formula	space group	case	functional	remark	result	observed
ordered BiSeI₀.₂₅Br₀.₅Cl₀.₂₅	Cm, no. 8	-	r2SCAN+D3(BJ)	-	ΔE_f -0.7 eV atom⁻¹	-
CuNO₃	R-3c, no. 167	-	DD-RSH-CAM	-	calculated E_g (direct) 3.561 eV	-
Sc5AlN6	P-3m1	-	DFT (LDA)	doubtful: the gap is so narrow that the bands may be crossed or inverted	calculated E_gap 0.0 eV	-
Sc₂HfAu	P4/mmm, no. 123	-	MACE-MPA-0 (machine-learned potential)	-	atomic volume 21 Å³ per atom	-
TiPtCu4	F-43m	+1.5% shear strain between [110] and [001]	hybrid DFT (HSE06)	-	DOS within ~0.2 eV of E_F 0.228 states/eV per atom; strain energy E_s 0.315 meV per atom; shear stress σ_s 0.673 GPa	-
K2HgSe	Fm-3m	-	WC	-	ΔE_f -0.7 eV atom⁻¹	-
RbVOBr4	C2	-	DFT-PBEsol	doubtful	electron band mass 2.51 m_0	-
SrInAlSe₄	P4/nbm, no. 125	-	DFT-PBEsol	-	static relative permittivity 10	-
ordered Cd₀.₂₅Hg₀.₇₅Te₀.₇₅Se₀.₂₅	Cm, no. 8	-	DFT (r2SCAN)	-	mass density 7.212 g/cc; avg. NN distance r_NN 2.744 Å; unit-cell parameter a 9.157 Å; lattice parameter b 9.150 Å; c 7.918 Å; angle β between the conventional lattice vectors a and c 125.3 °	-
TiAg₂	Cmcm, no. 63	-	EAM (force field)	not the ground state	total energy with respect to the P4/nmm structure 20.48 meV per atom	-
BaGe₂O₅	P-1, no. 2	-	r2SCAN+D3(BJ)	doubtful	hole effective mass (harmonic mean over directions) 2.571 m_0	-
NbCu₂Al	P6₃/mmc, no. 194	-	DFT (r2SCAN)	-	atomic volume 14 Å³ per atom	-
ordered Mg₁.₅Zn₀.₅GeO₃	Pm, no. 6	-	r2SCAN+rVV10	-	lowest q = 0 optical phonon frequency ν_opt (minus sign if imaginary) -230.9 cm^-1	-
CoCuPt₈	Cmmm, no. 65	-	r2SCAN+rVV10	-	atomic volume 14 Å³ per atom	-
BaInAu2Zn2	C2/m	-	DFT (r2SCAN)	-	atomic volume 23 Å³ per atom	-
ZrCuAl₂	P4/mmm, no. 123	-	DFT (LDA)	-	DOS within ~0.2 eV of E_F 0.386 states/eV per atom; average electron speed at the Fermi level 5.482 10⁵ m/s	-
B₃N₂As	I-4m2, no. 119	-	hybrid DFT (HSE06)	-	calculated E_g (direct) 2.003 eV	-
CsCl-type RhIn	Pm-3m	-1% biaxial strain in the (001) plane	DFT (r2SCAN)	-	atomic volume 16 Å³ per atom	unstrained RhIn (Pm-3m): volume 16.32 Å³/atom (diffraction)
Co₄Al₃Sn	P4/mmm, no. 123	-	MACE-MPA-0 (machine-learned potential)	without LO-TO splitting	highest-frequency Γ mode without LO–TO splitting 357 cm^-1	-
Zr₃SeTe₅	P3m1, no. 156	+1.6% equibiaxial strain in (0001)	mBEEF	-	DOS within ~0.2 eV of E_F 0.163 states/eV per atom	-
YScCu₂O₂Te₂	P4mm, no. 99	in the YScCu₂O₂Se₂ lattice	hybrid DFT (HSE06)	-	calculated E_g (direct) 2.632 eV	-
PtSeBr₂	P2₁/m, no. 11	-	rVV10	-	lowest q = 0 optical phonon frequency ν_opt (minus sign if imaginary) 46.97 cm^-1	-
MoNbS₂Se₂	Amm2, no. 38	-	DFT (r2SCAN)	-	calculated E_gap 0.0 eV	-
C40 CrSi2	P6222	-3% biaxial strain in the (0001) plane	DFT-PBEsol	-	lowest q = 0 optical phonon frequency ν_opt (minus sign if imaginary) 210.1 cm^-1	-
K₂PdO₂	Immm, no. 71	-	DFT (LDA)	-	calculated E_gap 1.3 eV	-
NbOFBr2	C2	-	SevenNet-l3i5+D3(BJ) (machine-learned potential)	-	atomic volume 23 Å³ per atom	-
Ta2CuAl3	R-3m	-	rVV10	-	atomic volume 15 Å³ per atom	-
ordered GdInSe₂.₅S₀.₅	Cm, no. 8	-	rVV10	-	G_Hill 15.20 GPa; polycrystalline Young's modulus (Hill) 40.11 GPa; maximum spin magnetic moment on a single atom 6.939 μ_B; ν_H 0.319	-
PbHg₂ZnS₄	I-42m, no. 121	-	optB88-vdW	-	ΔE_f -0.7 eV atom⁻¹	-
Zr₃O₄	I4/mmm, no. 139	-	HISS	-	atomic volume 12 Å³ per atom	-
RbYSe2	R-3m	on the lattice of RbScSe2	hybrid DFT (HSE06)	-	calculated E_gap 2.4 eV	-
RbBrF₂	R-3m, no. 166	-	r2SCANh	-	atomic volume 27 Å³ per atom	-